First-principles data

| Crystal | Symmetry | System | Theory | Remark | Result | experiment |
|---|---|---|---|---|---|---|
| MoPbSe4 | I4_1/a | - | r²SCAN | - | directionally averaged hole effective mass (harmonic mean) 0.619 m₀ | - |
| ordered In2S0.5Se2.5 | C2/m | - | vdW-DF | doubtful: it includes the strain energy of another functional's geometry | E_f -0.44 eV/atom | - |
| Hg3GaNi2Co2 | Fmmm | - | MACE-MPA-0 (machine-learned potential) | doubtful: the cell and its end members may not have kept one structure | mixing enthalpy with respect to P4/mmm CoNiGa2 and P4/mmm CoNiHg2 56.07 meV atom⁻¹ | - |
| CoYC2 | Amm2 | - | r²SCAN | - | E_f -0.46 eV/atom | - |
| CoLu2MgO6 | R-3 | - | r²SCAN | - | lowest optical phonon frequency at Γ (imaginary shown as negative) 90.96 cm-1 | - |
| ZrIn2Al | I-4m2 | - | HSE06 | - | lowest optical phonon frequency at Γ (imaginary shown as negative) 77.59 cm-1 | - |
| lanthanum nitride | P6_3/mmc | - | RPA@r2SCAN | - | E_f -1.29 eV/atom | LaN (NaCl type, Fm-3m): formation enthalpy -72 kcal/mol, or -1.56 eV/atom |
| TaZrCrRu | P4mm | - | r²SCAN | - | density of states within about 0.2 eV of the Fermi energy 0.530 states/eV per atom; ⟨v_F⟩ 4.442 10⁵ m/s; near-E_F spin polarization -57.13 %; highest spin magnetic moment among all atomic sites 1.313 Bohr magnetons | - |
| Cu2CaCl4 | P-42m | - | r²SCAN | - | lowest optical phonon frequency at Γ (imaginary shown as negative) 34.53 cm-1; average ε_∞ 3.303; directionally averaged long-wavelength refractive index 1.817; birefringence n_∥ − n_⊥ relative to the optic axis -0.031 | - |
| cobalt mononitride | F-43m | -1.5% uniaxial strain along [110] | rSCAN | - | density of states within about 0.2 eV of the Fermi energy 0.691 states/eV per atom; ⟨v_F⟩ 5.198 10⁵ m/s | - |
| MnVTa | Imma | - | rev-vdW-DF2+SOC | - | density of states within about 0.2 eV of the Fermi energy 1.047 states/eV per atom | - |
| RhZr2P | Amm2 | on the lattice of Zr2NiP | HSE06 | - | computed VBM–CBM gap 0.00 eV | - |
| SnAlV6 | Pm-3 | - | PBEsol | - | cell volume per atom 14.1 Å^3/atom | - |
| InKRbF5 | Pmmm | - | PBEsol | without LO-TO splitting | highest optical phonon frequency at Γ 540 cm-1 | - |
| AlHg2KS4 | I222 | at 0.5 GPa | HSE06 | - | cell volume per atom 26.2 Å^3/atom | - |
| ZrSiC2 | P6_3mc | - | vdW-DF2 | - | lowest optical phonon frequency at Γ (imaginary shown as negative) 43.32 cm-1 | - |
| In2AlMg | I-4m2 | +1.5% biaxial strain in the (001) plane | PBEsol | - | lowest optical phonon frequency at Γ (imaginary shown as negative) 83.93 cm-1 | - |
| ceria (CeO2) | - | - | optB86b-vdW+U | - | cell volume per atom 13.7 Å^3/atom | volume 13.19 Å³/atom (295 K, diffraction) |
| ordered CuGa0.25Al0.75 | P4/mmm | - | r²SCAN | - | cell volume per atom 13.2 Å^3/atom | - |
| Al2Mg2Se5 | P-3m1 | - | r2SCAN+D3(BJ) | - | computed smallest direct gap 1.895 eV | - |
| ordered Sr1.5Ca0.5Pt3Cu | R3m | - | PET-OMat-S (machine-learned potential) | - | cell volume per atom 19.6 Å^3/atom | - |
| AuCsO | Cmcm | - | PBEsol | without LO-TO splitting | highest optical phonon frequency at Γ 526 cm-1 | - |
| ordered InSe0.75S0.25 | Cm | - | r2SCAN+D3(BJ) | - | E_f -0.69 eV/atom | - |
| rhombohedral BiFeO3 | R3c | -1.5% uniaxial strain along [0001] | HSE06 | - | computed VBM–CBM gap 3.45 eV | - |